Computed values

compound; symmetry; system; functional; calculated band gap Eg [eV]; experimental value
B1 N1; P-6m2; two-dimensional (2D) nanosheet, 4-layer slab; HSE06@PBE; 5.68; B1 N1 (P-6m2): optical gap = 5.83 eV (film, 1 layer, UV-vis absorption)